Calculated properties

## YAB (yttrium aluminium borate) [R32, #155], temperature: 300
PBEsol results
lattice thermal conductivity along c at 300 K by the Boltzmann equation in PBEsol: 9.85 W/(m K)
experiment: thermal conductivity = 11.591 W/(m K) (single crystal, along c)

## RaTeI [P4bm, #100]
r2SCAN+rVV10 with independent particles and HSE06's gap, where absorption reaches 1 per μm results
remark: by direct transitions alone, 0.06 eV above the indirect gap
photon energy at which absorption reaches 1 per μm: 1.50 eV

## BeLi₆O₄ [Cmcm, #63]
HSE06 results
computed band gap: 7.07 eV

## ZnAgAsO₄ [I4̄, #82]
r2SCAN results
density: 4.86 g/cm³
energy above competing phases: 12 meV/atom
cohesive energy: 3.88 eV/atom

## Sn₂Pt₃Te₂ [P3̄m1, #164]
r2SCAN+rVV10, from the optical spectrum results
plasma energy of the free electrons: 5.19 eV

## CuLiSb [P4/nmm, #129]
r2SCAN results
ratio of the second-greatest to the greatest of the three principal plasma energies: 1

## PdBeS₂ [P4̄m2, #115], temperature: 300
Boltzmann equation in r2SCAN results
mean lattice thermal conductivity in r2SCAN at 300 K: 36.1 W/(m K)

## Y3HgInBr12 [C2]
r2SCAN+rVV10 results
volume: 34.8 Å³ per atom

## Ti₂Cu₂CsTe₈ [Cm, #8]
r2SCAN+rVV10 results
spin polarisation of the current, negative for the minority spin: 0.0 %
root-mean-square Fermi velocity: 5.49 10⁵ m/s
lowest plasma frequency of any direction: 0.52 eV
resistivity times mean free path: 52.2 10⁻¹⁶ Ω m²
resistivity times mean free path, along the best axis: 33.0 10⁻¹⁶ Ω m²
resistivity times mean free path, along the worst axis: 675.9 10⁻¹⁶ Ω m²

## barium manganese arsenide (BaMn₂As₂) [I4/mmm, #139]
r2SCAN+rVV10 results
hole mass in the heaviest direction: 1.88 mₑ
holes' distance to the next band at their edge: 0.21 eV
electrons' least distance to the next band, among the states near their edge: 0.05 eV
holes' least distance to the next band, among the states near their edge: 0.11 eV

## Ag₂Te₃ [C2, #5]
r2SCAN+rVV10 results
remark: without LO-TO splitting
highest zone-center phonon: 161 cm⁻¹

## PdPb2 [I4/mcm]
r2SCAN results
formation energy: -0.22 eV per atom

## dicobalt boride (Co₂B) [I4/mcm, #140]
LDA results
density: 8.77 g/cm³
states at Fermi level: 1.02 per eV per atom
experiment: density = 8.1 g/cm³

## Mo₃Na₄O₁₀Cl₂ [Fmm2, #42]
r2SCAN results
formation energy: -2.08 eV per atom

## Bi₂Ni [Fm3̄m, #225]
phonons alone in r2SCAN, at 300 K results
mean free path of electrons at 300 K in r2SCAN: 12.8 nm

## ZnMgSbN₃ [Cmc2₁, #36]
HSE06 results
computed least direct gap: 1.71 eV

## Sb3O3(BO3) [R3]
HSE06 results
computed band gap: 4.39 eV

## PtSiSb [P2₁/c, #14], temperature: 300
Boltzmann equation in PET-MAD, on a structure that the potential relaxed and DFT didn't results
share of the lattice thermal conductivity that is tunnelling between modes at 300 K by the Boltzmann equation in a learned potential: 0.0 %
share of the heat-carrying phonons' scattering that is by four-phonon collisions at 300 K by the Boltzmann equation in a learned potential: 4 %
free path beyond which half of the heat is carried at 300 K by the Boltzmann equation in a learned potential: 86.2 nm

## VTi₂CaNaSiO₁₀ [C2, #5]
r2SCAN results
remark: without LO-TO splitting
highest zone-center phonon: 969 cm⁻¹

## Zr3Tc3Si2B [P-62m]
PBEsol, Reuss's bound at 300 K results
Reuss bulk modulus at 300 K by PBEsol: 201 GPa

## AlRh₂Mg [Fm3̄m, #225]
phonons alone in PBEsol, at 300 K results
mean free path of electrons at 300 K: 39.6 nm

## InTh [Cmcm, #63]
r2SCAN results
volume: 30.3 Å³ per atom
experiment: InTh (Pbcm): volume = 29.22 Å³/atom (diffraction)

## NbS₂ICl [P1̄, #2]
rev-vdW-DF2 results
formation energy: -0.93 eV per atom

## SrSc2Te4 [P2/c]
r2SCAN+rVV10 results
density: 4.88 g/cm³
cohesive energy: 4.51 eV/atom